Mo3VS8 (P6_3/mmc) by rVV10 -> density of states within about 0.4 eV of the Fermi energy 0.384 states/eV per atom, Voigt–Reuss–Hill shear modulus 32.70 GPa, aggregate Young's modulus Y (VRH) 82.36 GPa, highest zone-center phonon frequency of the computed cell 422.2 1/cm, ΔE relative to the Pmm2 configuration 1.775 meV atom⁻¹, νH 0.259
MgNa2SnS4 (I-4), on the lattice of MgNa2SnSe4 by hybrid DFT (HSE06) (remark: doubtful: it relaxed to a cell whose proportions differ from the given one's by over 8%) -> incompressibility 16 GPa
TiVCN (R3m) by DFT (PBEsol) -> theoretical VBM–CBM gap 0.00 eV
Ba4AsTe2Br (I4/mmm), cell parameters taken from Ba4SbTe2Br by DFT (PBEsol) -> incompressibility 26 GPa
Ca2InBi5 (I4/mmm) by DFT (r2SCAN) -> density of states within about 0.2 eV of the Fermi energy 0.517 states/eV per atom
AgCuZnGeTe4 (I-4), +2% biaxial strain parallel to (001) by SOGGA -> theoretical VBM–CBM gap 0.00 eV
NaCd2InS4 (Cm) by MACE-MPA-0 (machine-learned potential) (remark: without LO-TO splitting) -> ω_max(Γ) 319 1/cm
W2P3 (C2/m) by DFT (PBEsol) -> average volume per atom 15.2 Å^3/atom
In2Ga3P4Sb (Cm), uniaxially strained by -1.2% along [010] by hybrid DFT (HSE06) -> theoretical minimum direct band gap 1.411 eV
C16H11IO (P1), external pressure of 2 GPa by GLLB-SC -> directionally averaged hole effective mass (harmonic mean) 2.053 m_e
hexagonal LiO (P63/mmc), -3% biaxial strain in the (10-10) plane by PET-MAD-S 1.6 (machine-learned potential) -> strain energy 9.318 meV atom⁻¹, average in-plane normal stress (+ tensile, − compressive) -6.726 GPa
MoCo3Si2 (P4/mmm) by DFT (PBEsol) -> second-order elastic constant C13 212.7 GPa, second-order elastic constant C33 357.4 GPa, second-order elastic constant C44 150.4 GPa, maximum site-projected spin moment 0.468 μB, νH 0.309, longitudinal wave velocity of the polycrystalline aggregate 7.036 km s⁻¹
KCdBiBr6 (P312) by PET-OMAD-S (machine-learned potential) -> formation energy per atom -1.13 eV/atom
La3Ru2Ge3 (C2/m) by DFT (PBEsol) -> average volume per atom 22.5 Å^3/atom
Nb17O47 (P2/m) by DFT (PBEsol) -> ρ 4.201 g/cm³, average nearest-neighbor distance 1.931 Å, lattice parameter a 12.57 Å, b 3.894 Å, cell length c 19.28 Å, conventional unit-cell parameter β 102.5 degrees
TaTiN (P4/nmm) by DFT (PBEsol) -> average volume per atom 12.3 Å^3/atom
C8H10BrNO (P-1) by HSE06+D3 -> theoretical minimum direct band gap 3.807 eV
IrCo6Ni5 (Cmmm) by r²SCAN+rVV10 -> density of states within about 0.4 eV of the Fermi energy 0.854 states/eV per atom, spin polarization near the Fermi level -61.67 %, maximum site-projected spin moment 2.016 μB
K3AsP2 (C2/c) by DFT (PBEsol) -> formation energy per atom -0.28 eV/atom
CoRu2Ni (P4/mmm) by PET-OMat-S (machine-learned potential) -> lowest optical phonon frequency at Γ (imaginary shown as negative) 123.5 1/cm
Sn2PtS6 (C2/m) by vdW-DF-cx (remark: doubtful: it includes the strain energy of another functional's geometry) -> formation energy per atom -0.53 eV/atom
SiO2 (I4/m), cell parameters taken from GeO2 by hybrid DFT (HSE06) -> theoretical minimum direct band gap 5.946 eV; vs measured: unstrained SiO2 (P42/mnm): optical gap = 8.75 eV (single crystal, 290 K, optical absorption threshold)
Cu2SiSTe2 (I4mm) by PET-OMat-S (machine-learned potential) (remark: without LO-TO splitting) -> ω_max(Γ) 482 1/cm
SrCa3Hf4Sb8 (R-3m), external pressure of 2 GPa by vdW-DF -> density of states within about 0.4 eV of the Fermi energy 0.232 states/eV per atom
BaPtSn (P213) by PET-OMat-S (machine-learned potential) -> formation energy per atom -0.82 eV/atom
InVF6 (Fm-3m) by TPSS -> magnetic moment 0.25 μ_B/atom
hexagonal Ge2Sb2Te5 (P-3m1), +3% shear strain between [1-100] and [0001] by rev-vdW-DF2 -> strain energy 2.556 meV atom⁻¹, shear stress σs 0.772 GPa
ZrRu7 (Fm-3m) by OFR2 -> average volume per atom 14.2 Å^3/atom
Al2B3P4As (R3m), ε_biax = -3% in the (0001) plane, all other strains zero by DFT (r2SCAN) -> strain energy 26.22 meV atom⁻¹, average in-plane normal stress (+ tensile, − compressive) -9.563 GPa
Sc2GaSb (Cmcm) by HSEsol -> theoretical VBM–CBM gap 0.00 eV
HfZrVTe6 (R3) by DFT (LDA) (remark: doubtful: it includes the strain energy of another functional's geometry) -> formation energy per atom -0.63 eV/atom
Au2InGa2 (P63/mmc), +1% uniaxial strain along [0001] by rev-vdW-DF2 -> density of states within about 0.2 eV of the Fermi energy 0.343 states/eV per atom, strain energy 0.922 meV atom⁻¹, uniaxial stress (tension positive) 1.161 GPa